At the PBEsol level, tetragonal SnGeO4 [I41/a] shows a calculated band gap of 1.20 eV.
According to LDA, the (001) surface of TiO2-II [Pbcn] (9.8 Å film) has a calculated band gap of 2.46 eV. As measured, TiO2 (Pbcn) has an optical gap of 3.18 eV (nanostructure, roughly, taken as an indirect gap, at an unstated temperature, by EELS and diffuse reflectance, on a nanocrystalline powder).
At the PBE+D3(BJ) level, the (110) surface of sinoite (Si2N2O) (film thickness 9.3 Å) shows a calculated band gap of 3.71 eV.
According to GW (G0W0 from PBE), zinc-blende InP [F-43m] has a calculated band gap of 0.84 eV. Experimentally, it has a band gap of 1.35 eV (cubic (-43m)).
According to WC, the (11-20) surface of trigonal ScCu2InO4 [P-3m1] (film thickness 6.4 Å) has a calculated band gap of 0.70 eV.
According to HSE06, trigonal Hg2SeTe [P3m1] has a calculated band gap of 0.00 eV.
At the PBE level, the (110) surface of tetragonal Fe2PtPd [P4/mmm] (film thickness 7.7 Å) shows a calculated band gap of 0.00 eV.
According to HSEsol, the (11-20) surface of CuPt-ordered GaAlAs2 [R3m] (8.1 Å film) has a calculated band gap of 1.72 eV.
According to HSEsol, a slab cut parallel to the (0001) plane of Cu3Sn (~8 Å thick) has a calculated band gap of 0.00 eV.
According to PBE, the (11-20) surface of HfTaN2 [P-6m2] (9.0 Å film) has a calculated band gap of 0.00 eV.
According to PBE0@PBE, a slab cut parallel to the (111) plane of Mg2Ge (thickness ~11 Å, Be replacing the outermost Mg atoms) has a calculated band gap of 1.40 eV.
According to HSE06, the (11-20) surface of trigonal GaAl2P3 [P3m1] (film thickness 5.8 Å) has a calculated band gap of 1.13 eV.